Calculated properties

formula & symmetry & system & method & remark & result & experiment \\
\hline
Cr1 N2 Nb1 & P6̄m2, hexagonal & - & DFT (PBEsol) & not the ground state & density 7.710 g/cm^3; average nearest-neighbour interatomic distance 2.084 angstrom; unit-cell edge length a 2.878 angstrom; cell parameter along the c axis 5.193 angstrom; mean distance d_avg of the 6 nearest atoms from the Cr site 2.059 angstrom & - \\
MoNb2N3 & P-3m1 & - & DFT (PBE) & - & density 8.462 g/cm^3; average nearest-neighbour interatomic distance 2.190 angstrom; unit-cell edge length a 3.126 angstrom; cell parameter along the c axis 15.02 angstrom; mean distance d_avg of the 6 nearest atoms from the Mo site 2.189 angstrom & - \\
Mo1 W1 & R3̄m, rhombohedral & - & DFT (PBE) & - & density 14.20 g/cm^3; average nearest-neighbour interatomic distance 2.725 angstrom; unit-cell edge length a 2.995 angstrom; cell parameter along the c axis 12.64 angstrom; minimum W–neighbor distance d_min 2.725 angstrom & - \\
O1 Se7 Ta4 & P3m1, trigonal & - & PBE+D3(BJ) & - & density 8.985 g/cm^3; average nearest-neighbour interatomic distance 2.516 angstrom; unit-cell edge length a 3.362 angstrom; cell parameter along the c axis 24.41 angstrom; mean distance d_avg of the 3 nearest atoms from the O site 2.161 angstrom & - \\
Ni3 Pt1 Si4 & Pm, monoclinic & - & DFT (PBE) & - & density 7.697 g/cm^3; average nearest-neighbour interatomic distance 2.322 angstrom; unit-cell edge length a 5.286 angstrom; b lattice parameter 3.425 angstrom; cell parameter along the c axis 5.762 angstrom; β (conventional cell) 90.21 ° & - \\
Ni & Fm-3m & - & DFT (PBEsol) & - & density 9.395 g/cm^3; average nearest-neighbour interatomic distance 2.448 angstrom; unit-cell edge length a 3.462 angstrom; mean distance d_avg of the 12 nearest atoms from the Ni site 2.448 angstrom & density = 8.9 g/cm³ (cubic, 293 K), a = 3.52 Å (fcc, 298 K) \\
bismuth antimonide & R3m, rhombohedral & - & DFT (PBE) & - & density 7.979 g/cm^3; average nearest-neighbour interatomic distance 3.031 angstrom; unit-cell edge length a 4.487 angstrom; cell parameter along the c axis 11.84 angstrom; minimum Bi–neighbor distance d_min 3.031 angstrom & BiSb (R-3m): density = 8.392 g/cm³ (284.15 K, specific gravity of Bi-Sb alloy) \\
pyrite-type HInO₂ & - & initial space group Pa-3 & DFT-LDA & - & density 6.679 g/cm^3; average nearest-neighbour interatomic distance 1.450 angstrom; unit-cell edge length a 5.278 angstrom; minimum In–neighbor distance d_min 2.178 angstrom & a = 5.315 Å (powder, X-ray diffraction); HInO2 (Pmn21): density = 6.25 g/cm³ (X-ray density) \\
Ga2Ge2Te5 & P-3m1 & - & rev-vdW-DF2 & - & density 6.269 g/cm^3; average nearest-neighbour interatomic distance 2.841 angstrom; unit-cell edge length a 4.122 angstrom; cell parameter along the c axis 16.61 angstrom; mean distance d_avg of the 6 nearest atoms from the Ga site 2.919 angstrom & - \\
Al1 Ga1 Mn4 P4 & C2/m, monoclinic & - & DFT (PBE) & - & density 5.557 g/cm^3; average nearest-neighbour interatomic distance 2.360 angstrom; unit-cell edge length a 7.876 angstrom; b lattice parameter 5.566 angstrom; cell parameter along the c axis 6.321 angstrom; β (conventional cell) 108.2 ° & - \\
Hg1 Ir4 Zr1 & F4̄3m, cubic & - & DFT-LDA & - & density 18.21 g/cm^3; average nearest-neighbour interatomic distance 2.720 angstrom; unit-cell edge length a 7.287 angstrom; mean distance d_avg of the 16 nearest atoms from the Hg site 3.054 angstrom & - \\
Pb3SeTe2 & P-3m1 & - & DFT (PBEsol) & - & density 8.352 g/cm^3; average nearest-neighbour interatomic distance 3.141 angstrom; unit-cell edge length a 4.475 angstrom; cell parameter along the c axis 10.96 angstrom; mean distance d_avg of the 6 nearest atoms from the Pb site 3.165 angstrom & - \\
Co1 Ti1 & Pm3̄m, cubic & - & DFT (PBEsol) & - & density 6.960 g/cm^3; average nearest-neighbour interatomic distance 2.548 angstrom; unit-cell edge length a 2.943 angstrom; mean distance d_avg of the 8 nearest atoms from the Ti site 2.548 angstrom & a = 2.993 Å (B2) \\
HfVSi & F-43m & - & DFT (PBE) & - & density 7.322 g/cm^3; average nearest-neighbour interatomic distance 2.667 angstrom; unit-cell edge length a 6.159 angstrom; mean distance d_avg of the 8 nearest atoms from the V site 2.667 angstrom & - \\
insizwaite (platinum dibismuthide) & - & - & DFT (PBEsol) & - & density 13.40 g/cm^3; average nearest-neighbour interatomic distance 2.778 angstrom; unit-cell edge length a 6.723 angstrom; mean distance d_avg of the 4 nearest atoms from the Bi site 2.840 angstrom & density = 13.526 g/cm³ (pyrite, 298 K), a = 6.697 Å (293 K, X-ray powder diffraction) \\
ZrVSe4 & P4/mmm & - & DFT (PBEsol) & - & density 5.997 g/cm^3; average nearest-neighbour interatomic distance 2.714 angstrom; unit-cell edge length a 4.459 angstrom; cell parameter along the c axis 6.381 angstrom; mean distance d_avg of the 4 nearest atoms from the V site 2.699 angstrom & - \\
Br3 Hf2 I3 & Pm, monoclinic & - & PBE+D3(BJ) & - & density 6.094 g/cm^3; average nearest-neighbour interatomic distance 2.749 angstrom; unit-cell edge length a 6.828 angstrom; b lattice parameter 6.226 angstrom; cell parameter along the c axis 7.086 angstrom; β (conventional cell) 117.9 ° & - \\
Al5 N3 P2 & R3̄m, rhombohedral & - & DFT-LDA & - & density 3.690 g/cm^3; average nearest-neighbour interatomic distance 2.158 angstrom; unit-cell edge length a 3.033 angstrom; cell parameter along the c axis 40.48 angstrom; average distance from the Al site to its first coordination shell 2.097 angstrom & - \\
As5 B4 Ga1 & Cm, monoclinic & - & r2SCAN meta-GGA & - & density 5.307 g/cm^3; average nearest-neighbour interatomic distance 2.108 angstrom; unit-cell edge length a 11.61 angstrom; b lattice parameter 3.491 angstrom; cell parameter along the c axis 8.610 angstrom; β (conventional cell) 119.1 ° & - \\
C2 Hf1 Mo1 & P3̄m1, trigonal & - & DFT (PBEsol) & - & density 10.66 g/cm^3; average nearest-neighbour interatomic distance 2.245 angstrom; unit-cell edge length a 3.124 angstrom; cell parameter along the c axis 5.502 angstrom; mean distance d_avg of the 6 nearest atoms from the Hf site 2.316 angstrom & - \\
Hf1 N4 Zr3 & Pm3̄m, cubic & - & DFT (PBEsol) & - & density 9.021 g/cm^3; average nearest-neighbour interatomic distance 2.270 angstrom; unit-cell edge length a 4.540 angstrom; mean distance d_avg of the 6 nearest atoms from the Zr site 2.270 angstrom & - \\
Cl6 Cs1 Pb1 Rb1 & F4̄3m, cubic & - & DFT (PBEsol) & - & density 3.868 g/cm^3; average nearest-neighbour interatomic distance 2.784 angstrom; unit-cell edge length a 10.31 angstrom; mean distance d_avg of the 6 nearest atoms from the Pb site 2.538 angstrom & - \\
Pb2SiC2 & R3m & - & DFT (PBEsol) & - & density 8.319 g/cm^3; average nearest-neighbour interatomic distance 2.211 angstrom; unit-cell edge length a 3.339 angstrom; cell parameter along the c axis 57.87 angstrom; average distance from the Pb site to its first coordination shell 2.997 angstrom & - \\
CdVO3 & Cmcm & - & r2SCAN meta-GGA & - & density 4.307 g/cm^3; average nearest-neighbour interatomic distance 1.867 angstrom; unit-cell edge length a 5.535 angstrom; b lattice parameter 11.09 angstrom; cell parameter along the c axis 5.311 angstrom; mean distance d_avg of the 5 nearest atoms from the Cd site 2.256 angstrom & - \\
CoNi3Ge2Si2 & Pm & - & DFT (PBEsol) & - & density 7.328 g/cm^3; average nearest-neighbour interatomic distance 2.286 angstrom; unit-cell edge length a 5.200 angstrom; b lattice parameter 3.325 angstrom; cell parameter along the c axis 5.721 angstrom; β (conventional cell) 90.16 ° & - \\
PTO & R3m, rhombohedral & - & DFT (PBEsol) & - & density 8.198 g/cm^3; average nearest-neighbour interatomic distance 1.995 angstrom; unit-cell edge length a 5.556 angstrom; cell parameter along the c axis 6.888 angstrom & PbTiO3 (macedonite, tetragonal, P4mm): density = 7.82 g/cm³ (natural mineral) \\
Sn2 W1 & P6₂22, hexagonal & - & DFT (PBE) & - & density 11.73 g/cm^3; average nearest-neighbour interatomic distance 2.922 angstrom; unit-cell edge length a 5.242 angstrom; cell parameter along the c axis 7.517 angstrom; mean distance d_avg of the 10 nearest atoms from the Sn site 2.988 angstrom & - \\
Fe2 Ge2 La1 & I4/mmm, tetragonal & - & DFT (PBE) & - & density 7.559 g/cm^3; average nearest-neighbour interatomic distance 2.530 angstrom; unit-cell edge length a 4.141 angstrom; cell parameter along the c axis 10.14 angstrom; mean distance d_avg of the 4 nearest atoms from the Fe site 2.348 angstrom & a = 4.11, c = 10.581 Å (CeAl2Ga2 type) \\
C3 Si5 & Pm, monoclinic & - & DFT (PBE) & - & density 2.853 g/cm^3; average nearest-neighbour interatomic distance 1.843 angstrom; unit-cell edge length a 5.761 angstrom; b lattice parameter 3.177 angstrom; cell parameter along the c axis 5.920 angstrom; β (conventional cell) 108.6 ° & - \\
Hf1 N4 Nb3 & C2/m, monoclinic & - & r2SCAN meta-GGA & - & density 9.813 g/cm^3; average nearest-neighbour interatomic distance 2.208 angstrom; unit-cell edge length a 10.42 angstrom; b lattice parameter 6.016 angstrom; cell parameter along the c axis 7.605 angstrom; β (conventional cell) 133.2 ° & - \\
LuBiTi2O6 & P4/mmm & - & DFT-LDA & - & density 8.387 g/cm^3; average nearest-neighbour interatomic distance 2.057 angstrom; unit-cell edge length a 3.818 angstrom; cell parameter along the c axis 7.819 angstrom; mean distance d_avg of the 6 nearest atoms from the Ti site 1.937 angstrom & - \\
β-quartz germania & P6₂22, hexagonal & - & DFT (PBE) & - & density 3.390 g/cm^3; unit-cell edge length a 5.449 angstrom; cell parameter along the c axis 5.979 angstrom & GeO2 (α, tetragonal, P42/mnm): density = 6.239 g/cm³ (293 K) \\